Computed values

Mo2SSe2Te, 2D slab by r2SCAN meta-GGA => EA 3.95 eV
CN2Nb2Ta (#187), neutral Nb_Ta center, under +1.5% of biaxial strain in the (0001) plane (on the ordered crystal's own axes), 24-atom cell by GGA-PBEsol => electronic DOS in a window of about ±0.4 eV centered on the Fermi energy 0.401 states/eV per atom
ordered AlP0.25As0.75 (#38), neutral V_As center (site 2 of 2), 32-atom cell, from the pure elements by GGA-PBE => formation energy 3.91 eV
ordered Mg3Sb1.5As0.5 (#8) by GGA-PBE => mean Sb–neighbor distance (7 nearest neighbors) 2.959 Å, mean As–neighbor distance (7 nearest neighbors) 2.863 Å
TiW6 (#69) by PW91 => electronic DOS in a window of about ±0.4 eV centered on the Fermi energy 0.618 states/eV per atom
alpha-NaFeO2-type HfN2Sr (#166), (11-20) surface, 9.9 Å film by DFT-LDA => ionization potential (IP) 2.89 eV
rhombohedral LiNbO3 (#161), (11-20) surface, 7.7 Å film by GGA-PBEsol => mean NN distance 1.878 Å, height difference between the highest and lowest nuclei in the film 7.937 Å, shortest interatomic distance 1.761 Å
β-tin Si (#141), (110) surface, 11.9 Å film by GGA-PBE => surface energy per unit area 1.11 J/m² [measured: Si (Fd-3m): surface energy = 1.81 J/m² (single crystal, (110) face, double cantilever beam)]
α-PbO2-type SnO2 (Pbcn), (100) surface, 4.8 Å film by HSE06 hybrid DFT => ionization potential (IP) 9.03 eV [measured: SnO2 (P42/mnm): ionisation energy = 8.6 eV]
Mo (Im-3m), neutral Mo vacancy, 32-atom cell by r2SCAN+D3(BJ)-ATM => electronic DOS in a window of about ±0.4 eV centered on the Fermi energy 0.619 states/eV per atom
rhombohedral Sb (R-3m) by PET-OMat-S (machine-learned potential) => V/N 32.0 Å³ per atom [measured: volume = 29.99 Å³/atom (78 K, diffraction)]
CoSiV (#216), neutral Va_Co center, 24-atom cell, from the pure elements by MACE-MPA-0 (machine-learned potential) => formation energy 1.93 eV
NiSb2Sn (#160), Fe_Ni center, 1 in 7 by DFT-LDA => energy of substitution 0.87 eV
PdRuSi2 (#4), (001) surface, 4.7 Å film by HSE06 hybrid DFT => calculated band gap 0.55 eV
Co2B (I4/mcm), (101) surface, 8.1 Å film by DFT-LDA (remark: doubtful: it includes the strain energy of another functional's geometry) => surface energy per unit area 3.60 J/m²
CoB (Pnma), (001) surface, 5.8 Å film by GGA-PBEsol => vacuum work function 5.18 eV
CrSBr (Pmmn), sheet, 2 layers by GGA-PBE => total magnetic moment per atom 1.00 μB per atom
Si6Ge5C (Cm), P substituting for Ge (site 1 of 3), 6.67% P by r2SCAN meta-GGA => calculated largest spacing between adjacent energy levels near the Fermi level 0.365 eV, calculated energy gap between occupied and unoccupied states 0.000 eV
Nb, (111) surface, 7.6 Å film by optB88-vdW (remark: doubtful: it includes the strain energy of another functional's geometry) => surface energy per unit area 2.52 J/m² [measured: Nb (Im-3m): mean surface energy = 2.1 J/m² (high temperature, near melting point)]
CdTe, (110) surface, 9.3 Å film by PET-OMat-S+D3(BJ) (machine-learned potential) => surface energy per unit area 0.35 J/m²
Cd4S3Se2Zn (#8) by r2SCAN meta-GGA => lattice constant a 7.169 Å, b 20.97 Å, cell length c 4.136 Å, mass per unit volume 5.030 g/cm³, mean NN distance 2.489 Å, mean Cd–neighbor distance (4 nearest neighbors) 2.595 Å
MoW2 (#69), (010) surface, 8.9 Å film by GGA-PBEsol => surface energy per unit area 3.43 J/m²
ordered Al0.5Ga0.5N, 2D slab by r2SCAN meta-GGA (remark: doubtful: the cell and its end members may not have kept one structure) => mixing energy relative to isostructural AlN and GaN sheets 3.190 meV atom⁻¹
Mg4O7Te (#216), Ga_Mg center, 1 in 8 by PBE+D3(BJ) (remark: doubtful: it includes the strain energy of another functional's geometry) => energy of substitution 0.89 eV